When K2AgTlF6 in Fm-3m is calculated with HSE06@PBE, the calculated band gap is 1.94 eV.
We ran HSE06@PBE on Ba2SnZrO6 in P4/mmm and found that its calculated band gap is 3.96 eV. Experimentally, BaZr0.5Sn0.5O3 (alloy, Pm-3m) has a band gap of 4.2 eV (UV-vis diffuse reflectance at room temperature).
We ran HSE06 hybrid DFT on Lu2InGaO6 in P-3m1 (at the lattice parameters of Sc2InGaO6) and found that its calculated band gap is 3.49 eV.
When cubic perovskite LaGaO3 (at a pressure of 6 GPa) is calculated with GW (G0W0 from PBE), the calculated band gap is 4.59 eV. As measured, LaGaO3 (Pnma) at ambient pressure has a band gap of 4.4 eV.
We ran GGA-PBE on SrCaPt3O8 in R3m (uniaxial [11-20] strain of -0.8%) (remark: doubtful: the k-points may have missed a band edge, or a crossing of bands) and found that its calculated band gap is 0.79 eV.
When MgZn2Te3 in P3m1 is calculated with HSE06@PBE, the calculated band gap is 2.24 eV.
We ran GW (G0W0 from PBE) on Mg3ZnO4 in Pm-3m (under biaxial strain of +2% in the (001) plane, other dimensions fixed) and found that its calculated band gap is 3.88 eV.
We ran r2SCAN meta-GGA on Ca5ZnO6 in P2/m and found that its calculated band gap is 3.97 eV.